Calculated properties

| Compound | Symmetry | Method | Remark | B0 [GPa] | experiment |
|---|---|---|---|---|---|
| intermetallic CoCuAl | P3m1, no. 156 | SevenNet-0 (machine-learned potential) | - | 147 | - |
| BaCaSn2O6 (barium calcium tin oxide) | Fm-3m, no. 225 | rigid-ion Morse (force field) | - | 156 | - |
| MnRhSb6 (manganese rhodium antimonide) | C2/m, no. 12 | PET-OMat-S (machine-learned potential) | - | 60 | - |
| MnCoNi2B4 (manganese cobalt nickel boride) | Pm, no. 6 | SevenNet-l3i5 (machine-learned potential) | - | 279 | - |
| Zr4C3N | Pm-3m | MACE-MPA-0 (machine-learned potential) | - | 269 | - |
| Zr2RuNiSi2 (zirconium ruthenium nickel silicide) | R-3m, no. 166 | PET-OMat-S (machine-learned potential) | - | 132 | - |
| MgCdCo2O4 | R3m | PET-OMat-S (machine-learned potential) | - | 111 | - |
| As3SSe2 | P-3m1, no. 164 | PET-MAD-S 1.6 (machine-learned potential) | - | 72 | - |
| Bi2SSbTe2 | P-3m1, no. 164 | MACE-MPA-0 (machine-learned potential) | - | 50 | - |
| intermetallic Mg3Bi | Pm-3m, no. 221 | r2SCAN meta-GGA | - | 44 | - |
| Pd3Nb2Te8 (palladium niobium telluride) | Pbam, no. 55 | PET-OMat-S+D3(BJ) (machine-learned potential) | - | 42 | - |
| InGaS2 (indium gallium sulfide) | P4/mmm, no. 123 | DFT-LDA | - | 77 | - |
| InAlO3 (indium aluminum oxide) | R32, no. 155 | DFT-LDA | - | 216 | - |
| Br3Cl3CsPtTl | R3m, no. 160 | r2SCAN meta-GGA | - | 13 | - |
| Cd5Zn3Se8 (cadmium zinc selenide) | Cm, no. 8 | MACE-MPA-0+D3(BJ) (machine-learned potential) | - | 51 | - |
| gallium phosphide | P-6m2, no. 187 | DFT-LDA | - | 46 | GaP (zincblende, F-43m): bulk modulus = 88.7 GPa |
| simple cubic germanium | - | rSCAN | doubtful: the k-mesh, or the interpolation on it, may be too coarse | 78 | Ge (diamond structure, Fd-3m): bulk modulus = 77 GPa (single crystal) |
| In3GaAs4 | P3m1 | r2SCAN meta-GGA | - | 57 | - |
| Mg2Zn3O5 (magnesium zinc oxide) | Imm2, no. 44 | rigid-ion Morse (force field) | - | 139 | - |
| KAlZr2O6 | Fm-3m | MACE-MPA-0 (machine-learned potential) | - | 138 | - |
| indium monotelluride | P6_3/mmc, no. 194 | PBE+D3(BJ) | - | 23 | InTe (I4/mcm): bulk modulus = 28.7 GPa (high-pressure diffraction) |
| fcc copper | - | optB88-vdW | - | 139 | bulk modulus = 137.8 GPa |
| InGa2AlS6 (indium gallium aluminum sulfide) | R3, no. 146 | SevenNet-0 (machine-learned potential) | - | 74 | - |
| MnOsCoNi5 | Pmm2 | MACE-MPA-0 (machine-learned potential) | - | 206 | - |